r2SCAN predicts that MgSiO3 post-perovskite (Cmcm) (+2% uniaxial strain along [010]) (remark: without LO-TO splitting) has a highest phonon wavenumber at q = 0 (without LO–TO splitting) of 830 cm^-1. As measured, unstrained MgSiO3 (R-3) has a highest zone-centre phonon of 802 cm⁻¹ (powder, 293 K, Raman spectroscopy).

PBEsol predicts that SnSi5 (I-4m2) (pressurized to 4.5 GPa) has a frequency of the lowest Γ-point optical mode (negative values denote imaginary frequencies) of 71.49 cm^-1, an average lattice thermal conductivity at 300 K of 34.11 W/m-K, a lattice thermal conductivity perpendicular to the c axis at 300 K of 40.26 W/m-K and an average lattice thermal conductivity of the isotopically pure crystal at 300 K of 36.81 W/m-K.

HISS gives MgCd2Hg2Se5 (I-4m2) (uniaxial strain ε = -3.6% along [110]) a theoretical direct band gap of 1.217 eV, a total energy per atom referenced to zero strain of 3.130 meV atom⁻¹ and an axial stress under uniaxial loading (tensile positive) of -0.934 GPa.

PBEsol predicts that Mg3Cd2ZnTe6 (P3m1) has an elastic stiffness constant C13 of 26.87 GPa, an elastic stiffness constant C33 of 68.13 GPa, an elastic stiffness constant C44 of 10.89 GPa, an isotropic Poisson ratio (VRH) of 0.350, a vL (polycrystal) of 3.451 km s⁻¹ and a S-wave velocity of the polycrystalline material of 1.658 km s⁻¹.